Compound  Space group  Functional  Remark  Average volume per atom [Å³/atom]  experiment
δ-GeMn$_2$O$_4$  -  rigid-ion Morse (force field)  not the ground state  10.6  -
corundum-type In$_2$O$_3$  -  HSE06  -  12.7  volume = 12.61 Å³/atom (diffraction)
Ca5ZnO6  C2/m  HSE06  -  13.1  -
BeGeNa$_2$Se$_4$  I$\bar{4}$, No. 82  PBEsol  -  23.7  -